First-principles data

Within GGA-PBEsol, Ta₃Nb₃In₂ [I4mm, #107] is found to have a calculated electronic band gap of 0.00 eV. Al₃P₂As [P3m1, #156] (at 4 GPa) was studied in GW (G0W0 from LDA), where its calculated electronic band gap equals 1.78 eV. MgGa₂Se₂S₂ [C2, #5] (on the lattice of MgAl2Se2S2) was studied in GGA-PBEsol, where its calculated electronic band gap equals 1.56 eV. Within rMS-RPBEl, Mg₄Li₃Ge [R3̄m, #166] is found to have a calculated electronic band gap of 0.00 eV. Within HSE12, CS₂ [R3̄c, #167] is found to have a calculated electronic band gap of 4.51 eV. Within HSE, K₂H₄CoS₂O₁₀ [P1̄, #2] is found to have a calculated electronic band gap of 4.88 eV. Within mTASK, PdO2F2 [P-1] is found to have a calculated electronic band gap of 1.51 eV. Within TASK, Ni2AuIn [P4/mmm] is found to have a calculated electronic band gap of 0.00 eV. Within LAK, Ba2Au4InSi3 [P-4m2] is found to have a calculated electronic band gap of 0.00 eV. SrMg2Au2In2 [R-3m] was studied in r²SCAN, where its calculated electronic band gap equals 0.00 eV. Cu₂ZnVS₄ [I4̄, #82] was studied in r²SCAN, where its calculated electronic band gap equals 0.00 eV. SrCdCu₄O₆ [Pmm2, #25] was studied in LDA, where its calculated electronic band gap equals 0.00 eV. Within PBEsol+DMFT, Sr₂CoAl [R3m, #160] is found to have a calculated electronic band gap of 0.00 eV. Within r²SCAN, Co2PtCu4 [P1] is found to have a calculated electronic band gap of 0.00 eV. Within WC, B2 PtAl [Pm3̄m, #221] is found to have a calculated electronic band gap of 0.00 eV. As measured, PtAl (cubic chiral B20 (FeSi type), P213) has a band gap of 0 eV (metallic, no gap). Within GGA-PBEsol, B₄PAsSb₂ [Pmm2, #25] (remark: doubtful: the gap is so narrow that the bands may be crossed or inverted) is found to have a calculated electronic band gap of 0.13 eV.